First-principles data

When ZrTiSi4 [F222] is calculated with DFT-PBEsol, the DOS within ~0.2 eV of E_F is 0.364 states/eV per atom. We ran rigid-ion Morse (force field) on alpha-cristobalite SiO2 [P41212] (-0.75% biaxial strain in the (001) plane) and found that its atomic volume is 13 Å3/atom. As measured, unstrained SiO2 (P41212) has a volume of 14.11 Å³/atom (10 K, diffraction).